Calculated properties

formula  space group  case  method  computed band gap [eV]  experimental value
orthorhombic Y2SrO4  Cmcm  no spin  r2SCAN  3.68  Y2SrO4 (Pnma): band gap 6.1 eV (vacuum-ultraviolet reflectance)
monoclinic NbGaO3  C2/m  -  r2SCAN  0.21  -
Li4CoFeS4  Cm  -  r2SCAN  0.71  -
hexagonal Co4ZrHfSi2  P-6m2  -  r2SCAN  0.00  -
CuHgF8  P-1  -  HSE06  1.81  -
rhombohedral IrMgBa2O6  R-3m  -  r2SCAN  0.76  -
TlAg2AsS4  I-42m  -  HSE06  1.92  -
trigonal Cr2NbC2  P-3m1  -  PBEsol  0.00  -
SrCoN  Cmcm  -  HSE06  1.55  -
tetragonal GaCuCs4Te4  I-4  -  r2SCAN+rVV10  1.46  -
Nb2MoTe4  P1  -  r2SCAN+rVV10  0.00  -
orthorhombic InCuBi2O6  Pbam  -  r2SCAN+rVV10  0.00  -
orthorhombic TlRbI2Br2  Pnna  -  HSE06  2.58  -
monoclinic NbLaF7  P21/c  -  HSE06+D3  3.88  -
Ra2Ba3Pb2Te4  R-3m  -  optB86b-vdW  0.00  -
alpha-cristobalite AlPO4  -  -  HSE06  7.47  AlPO4 (phase not stated): optical gap 8.1 eV
Li2HgZnI4  I-42m  -  GW (G0W0@HSE06)  4.25  -
rhombohedral Fe15Mo3V2Zr2Lu8  R-3m  -  r2SCAN  0.00  -
monoclinic AlInNi2O5  P21  -  r2SCAN+U  2.45  -
monoclinic Al2ZnS4  P21  -  DD-r2SCANH with spin-orbit coupling  5.27  Al2ZnS4 (Fd-3m): band gap 3.5 eV (single crystal, 300 K, optical absorption edge)
monoclinic TiNi2BaO6  C2/m  -  r2SCAN+U  0.00  -
monoclinic SnZr2O6  Pc  -  r2SCAN+rVV10  2.74  -
orthorhombic Sn2W3  Pmmn  -  r2SCAN  0.00  -
VO  Cmcm  -  HSE06  3.27  -